crystal, symmetry, system, measured, method, result
Mg₄Zr₅, "I4/mmm, no. 139", -, -, EAM (force field), polycrystalline shear modulus in the Voigt-Reuss-Hill approximation 33.50 GPa; isotropic Young's modulus in the Voigt–Reuss–Hill (VRH) scheme 90.66 GPa; elastic tensor component C11 159.6 GPa; elastic tensor component C12 55.07 GPa; elastic tensor component C13 94.10 GPa; elastic tensor component C33 120.9 GPa
ScAgZrSe₄, "Imma, no. 74", "neutral Zr-site vacancy, supercell size: 28 atoms", -, HSE, calculated largest spacing between adjacent energy levels near the Fermi level 0.812 eV; calculated electronic gap between occupied and empty levels 0.000 eV
Co₂Pd₂PtMn₄, "C2/m, no. 12", -, -, r²SCAN, net magnetization 2.14 Bohr magnetons per atom
Sb8Se3, C2/m, -, -, rev-vdW-DF2, mean atomic volume 29.3 A^3/atom
Ga₃Al₂NP₄, "Cm, no. 8", -, -, r2SCAN+D3(BJ), harmonic mean of the directional hole effective masses 0.295 m₀
GdCuAl₄Ge₂, "C2/m, no. 12", -, -, r²SCAN, average DOS within approximately ±0.4 eV of the Fermi level 0.171 states/eV per atom; spin polarization ratio near the Fermi energy 8.52 %; largest local spin magnetic moment μ_spin 7.097 μB
Zr4CoPd, P4/mcc, -, -, r2SCAN+rVV10, mean atomic volume 19.0 A^3/atom
chalcopyrite zinc germanium arsenide, "I4̄2d, no. 122", "Te on the Ge site, substituted fraction x = 1/8", -, HSE, calculated electronic gap between occupied and empty levels 0.000 eV
In₅N₄P, "R3m, no. 160", "(112̄0) surface plane, 3.6 Å thick film", -, GGA-PBEsol, calculated E_g (direct) 1.383 eV
Ti₃Ni₄As₄, "I4̄2m, no. 121", "neutral Ti-site vacancy (site 2 of 2), 33-atom cell, chemical potentials of the pure elements", -, r²SCAN, energy of formation 3.73 eV
dicalcium silicate, "C2/c, no. 15", "(001) surface plane, 8.9 Å thick film", -, rigid-ion Morse (force field), specific surface energy 0.97 J/m^2
CrPt₅, "P4/mmm, no. 123", "(110) surface plane, 7.7 Å thick film", -, HSE, average DOS within approximately ±0.2 eV of the Fermi level 0.549 states/eV per atom; spin polarization ratio near the Fermi energy 22.36 %; largest local spin magnetic moment μ_spin 3.570 μB
ordered Sc₅Sb₁.₅As₁.₅, "P6̄2m, no. 189", "neutral interstitial Sb, 32-atom cell, chemical potentials of the pure elements", -, PET-OMAD-S (machine-learned potential), energy of formation -1.52 eV
Cs2AgAuCl2Br4, I4/mmm, "(100) surface, 11.3 Å film", -, HSEsol, calculated band gap E_g 1.89 eV
Fe3Al, Fm-3m, -, ordered moment 2.18 μB (for Fe), PBEsol+SOC, average DOS within approximately ±0.4 eV of the Fermi level 0.999 states/eV per atom; largest local spin magnetic moment μ_spin 2.394 μB; magnitude of the largest atomic orbital magnetic moment 0.073 μB
MgCd2S2Se, Imm2, "(100) surface, 8.3 Å film", -, r²SCAN, specific surface energy 0.48 J/m^2